Calculated properties

Y2MoRuB4 [Pmn21] | r2SCAN meta-GGA | mean atomic volume: 12.8 Å³ per atom
K2Ba2Mg7Ga4F24 [Fd-3m] | r2SCAN meta-GGA | mean atomic volume: 13.4 Å³ per atom
AlSbO4 [#109] | r2SCAN meta-GGA | mean atomic volume: 10.2 Å³ per atom
Nb5SiSb2 [#140] | r²SCAN+rVV10 | mean atomic volume: 17.9 Å³ per atom
W2S7 [#156] | HSE06+D3 | mean atomic volume: 18.6 Å³ per atom
Li18BeCl20 [P-42m] | r2SCAN meta-GGA | mean atomic volume: 20.6 Å³ per atom
(SF3)(BF4) [#186] | r²SCAN+D3 | mean atomic volume: 15.8 Å³ per atom; vs experiment: (SF3)(BF4) (Pnma): volume 13.77 Å³/atom (diffraction)
La4Mg2P3S2 [#164] | r²SCAN+rVV10 | mean atomic volume: 24.3 Å³ per atom
CsCu2VTe4 [Ama2] | r²SCAN+rVV10 | mean atomic volume: 30.7 Å³ per atom
Ag2ZnIn2S5 [#8] | r2SCAN meta-GGA | mean atomic volume: 23.5 Å³ per atom
η-Ti4Cu2O | r2SCAN meta-GGA | mean atomic volume: 13.2 Å³ per atom; vs experiment: volume 13.35 Å³/atom (diffraction)
Sm2Gd2Cu2TiO10 [P21/c] | r²SCAN+U | mean atomic volume: 12.3 Å³ per atom
ScHS [#194] | r2SCAN meta-GGA | mean atomic volume: 12.6 Å³ per atom
Fe3Rh [#225] | r2SCAN meta-GGA | mean atomic volume: 12.6 Å³ per atom
KInTe2 [#156] | r²SCAN+rVV10 | mean atomic volume: 38.6 Å³ per atom; vs experiment: KInTe2 (I4/mcm): volume 33.53 Å³/atom (diffraction)
Li3Zr3Rh3Sn2Si [#44] | r²SCAN+rVV10 | mean atomic volume: 15.9 Å³ per atom